Compound; Space group; System; Functional; Remark; Result; experiment
La2NSeF; C2/m; (110) slab, thickness t = 3.8 Å; DFT (r2SCAN); doubtful: the cells may differ in a second way, such as a distortion that only some of them made, so their differences needn't come from the stated change; ionization energy 3.76 eV; -
hexagonal Mn3Ge; P6_3/mmc; Zn atom occupying a Ge lattice site (ZnGe), 1/6 substitution; hybrid DFT (HSE06); -; "density of states within about 0.4 eV of the Fermi energy 0.475 states/eV per atom; spin polarization P close to the Fermi level -52.53 %; total spin magnetic moment of the cell 76.04 μB; maximum spin magnetic moment on a single atom 4.323 μB"; -
MgLaRhSi2; I-4m2; (100) slab, thickness t = 8.2 Å; PET-OMat-S (machine-learned potential); -; surface energy σ 1.19 J m-2; -
Ta2MoMn; P4/mmm; vanadium atom occupying a Ta lattice site, 1/16 substitution; DFT (r2SCAN); -; ΔE_sub 0.36 eV; -
Sc4ZrRh; C2/m; -; PET-OMat-S (machine-learned potential); -; volume 21.7 Å³ per atom; -
MgPd2Zn; I4/mmm; neutral Pd vacancy (VPd), 32-atom cell, chemical potentials of the pure elements; r2SCAN+SOC; -; defect formation enthalpy ΔHf 1.69 eV; -
orthorhombic NiGe; Pnma; (110) surface, 7.2 Å film; DFT-PBEsol; -; work function φ 4.53 eV; -
Cd2SnO4 (dicadmium stannate); Pbam; vanadium atom occupying a Sn lattice site, 1/4 substitution; HISS; -; "computed maximum gap around the Fermi energy 3.431 eV; computed energy gap between occupied and unoccupied states 3.431 eV; total spin magnetic moment of the cell 1 μB; maximum spin magnetic moment on a single atom 0.859 μB"; -
Cs4RuO4; I4/m; -; MACE-MPA-0 (machine-learned potential); not the ground state; bulk modulus 20 GPa; -
VO (vanadium(II) oxide); P4/nmm; (100) slab, thickness t = 12.6 Å; hybrid DFT (HSE06); -; computed bandgap 0.00 eV; -
Sn4SbAs2; I-42m; -; DFT-PBEsol; -; "C33 45.42 GPa; C44 1.79 GPa; Poisson's ratio (Voigt–Reuss–Hill average) 0.432"; -
Pb7S2Se3Te2; P-1; neutral Pb vacancy (VPb) (next to 1 S and 5 Se), cell size N_atoms = 28; hybrid DFT (HSE06); -; "computed maximum gap around the Fermi energy 1.084 eV; computed energy gap between occupied and unoccupied states 0.000 eV"; -
Cs2TlMnCl6; Fm-3m; neutral Cl vacancy (VCl), 40-atom cell, chemical potentials of the pure elements; DFT-PBEsol; -; defect formation enthalpy ΔHf 1.35 eV; -
Ca2Pt3CuAl4; P-4m2; neutral antisite Ca on the Pt sublattice (CaPt) (4-fold site), 30-atom cell, chemical potentials of the pure elements; MS-PBEl; doubtful: it includes the strain energy of another functional's geometry; defect formation enthalpy ΔHf 4.14 eV; -
CaMg2CdTe4; I4/mmm; -; DFT (r2SCAN); -; "reciprocal of the direction-averaged inverse hole effective mass 0.465 mₑ; Voigt–Reuss–Hill shear modulus 28.01 GPa; E_VRH 70.31 GPa; C11 88.45 GPa; C12 24.02 GPa; C13 28.18 GPa"; -
TiSnSe4; P2/c; -; r2SCAN+D3(BJ); -; volume 24.5 Å³ per atom; -
Ti2PtSe6; P-31m; -; r2SCAN+rVV10; -; "density 6.290 g/cc; mean NN distance 2.541 Å; a-axis length 6.137 Å; unit cell dimension c 6.189 Å; mean separation ⟨d⟩ between titanium and its 6 closest neighbors 2.554 Å"; -
stannite-type Cu2CdSiTe4; -; Bi atom occupying a Cu lattice site (BiCu), 1/8 substitution; DFT-PBEsol; doubtful; ΔE_sub 2.45 eV; -
ZrRhAu; I4mm; Cu atom occupying a Rh lattice site (CuRh), 1/9 substitution; vdW-DF3-opt1; -; density of states within about 0.4 eV of the Fermi energy 0.526 states/eV per atom; -
Cd4SSe3; Pm; -; DFT (r2SCAN); -; "a-axis length 7.437 Å; b-axis lattice constant 4.296 Å; unit cell dimension c 14.00 Å"; -
Au3Cu; R-3m; (11-20) slab, thickness t = 5.7 Å; DFT (r2SCAN); -; surface energy σ 1.16 J m-2; -
HfZrTa2Ge2; I4mm; -; hybrid DFT (HSE06); -; density of states within about 0.4 eV of the Fermi energy 0.353 states/eV per atom; -
In2S3; R-3c; Cu substituting for In, 1 in 12; HISS; doubtful; computed maximum gap around the Fermi energy 1.052 eV; undoped In2S3 (I41/amd): band gap = 2.12 eV (powder, optical characterisation)
Au4Cu; I4/mmm; (001) slab, thickness t = 9.7 Å; DFT (r2SCAN); -; surface energy σ 1.02 J m-2; Cu0.2Au0.8 (alloy): mean surface energy = 1.14 J/m² (1123 K)